Simulation summary

- CrNaN2 in I-42d, +1.6% biaxial strain in the (001) plane: AM05 density of states N(E) averaged over approximately E_F ± 0.2 eV 0.461 states/eV per atom, spin polarization around the Fermi energy 24.51 %, maximum atom-resolved spin moment 0.905 μ_B
- AgCoZr2 in Amm2: PET-OMat-S (machine-learned potential) (remark: without LO-TO splitting) highest phonon wavenumber at q = 0 (without LO–TO splitting) 197 cm⁻¹
- ZrHf2Se4Te2 in C2/m, +3.6% biaxial strain in the (100) plane, other dimensions held: PBE+D3(BJ) mean nearest-neighbour (NN) spacing 2.724 angstrom, smallest first-neighbour distance of hafnium 2.665 angstrom, longest Hf bond length in the first coordination shell 2.905 angstrom
- CdLi3Na3Br8 in C2/m, -0.75% biaxial strain in the (100) plane: PW91 computed VBM–CBM gap 3.6 eV
- CrFeSiGe in P2_1, +1% biaxial strain in the (100) plane: DFT-PBEsol magnetization M 0.3 μ_B/atom
- gallium(II) sulfide, isolated sheet: PBE+D4 formation energy from the elements -0.7 eV/atom
- Co3CrBi4O12 in R3: DFT-r2SCAN magnetization M 0.1 μ_B/atom
- galena (PbS) in Fm-3m, +1.5% uniaxial strain along [001]: DFT (LDA) strain energy per atom 2.683 meV atom⁻¹, longitudinal stress in uniaxial tension (+) or compression (−) 2.252 GPa
- B4AsPN2 in P-42m: PET-OMAD-S (machine-learned potential) formation energy from the elements -0.2 eV/atom
- InGa6AlN8 in P-42m, +1.2% biaxial strain in the (001) plane: DFT-PBE relative change in the (001) interplanar spacing -1.331 %
- Mg2YbSb2 in P-3m1, -1.5% biaxial strain in the (0001) plane: DFT-PBEsol relative change in the (0001) interplanar spacing 1.062 %
- sudovikovite (platinum diselenide): MS2 density of states N(E) averaged over approximately E_F ± 0.2 eV 0.180 states/eV per atom
- Mo4WZrN6 in P3m1, at 8 GPa: DFT-PBEsol volume strain ε_V -2.143 %
- Zr3Si2 in P4/mbm, on the lattice of La3Si2: DFT (LDA) density of states N(E) averaged over approximately E_F ± 0.2 eV 1.153 states/eV per atom
- MgLiP in P4/nmm: DFT-PBE lowest zone-center optical phonon frequency (negative if imaginary) -107.1 cm⁻¹
- CuPbO2 in P4/mmm: MACE-MPA-0 (machine-learned potential) arithmetic mean of the Voigt and Reuss shear moduli 37.17 GPa, VRH-averaged elastic modulus E 99.58 GPa, single-crystal elastic constant C11 189.9 GPa, single-crystal elastic constant C12 103.8 GPa, single-crystal elastic constant C13 62.86 GPa, single-crystal elastic constant C33 127.7 GPa
- ordered Ge0.5Sn2.5N4 in Pm: PET-OMAD-S+D3(BJ) (machine-learned potential) average volume per atom 15 Å^3/atom
- ordered Sn0.5Ge0.5 in R3m, +1% biaxial strain in the (0001) plane: MACE-MPA-0 (machine-learned potential) strain energy per atom 1.369 meV atom⁻¹, average in-plane stress (tensile positive) 0.727 GPa
- MoTa in Cmmm: DFT-PBEsol B_0 243 GPa
- Ni2CoHfSi4 in Pm, +2% uniaxial strain along [100], other dimensions held: LAK density of states N(E) averaged over approximately E_F ± 0.2 eV 0.398 states/eV per atom
- NiMnO2 in P2/m: DFT-PBE average volume per atom 10 Å^3/atom
- sodium nickel oxide in P2_1/c, +3% biaxial strain in the (001) plane: AM05 maximum atom-resolved spin moment 0.700 μ_B; vs observed: unstrained NaNiO2 (monoclinic Jahn-Teller distorted layered structure, C2/m): ordered moment 1 μB (powder, for Ni, neutron diffraction)
- CuLi3B4C4 in P2/m, +1.5% uniaxial strain along [001]: DFT-PBE average volume per atom 8 Å^3/atom
- ordered W0.75Mo0.25SSe in P3m1, +2.4% uniaxial strain along [1-100], other dimensions held: GFN1-xTB (tight binding) (remark: doubtful) m_h* (harmonic average over directions) 1.245 m_0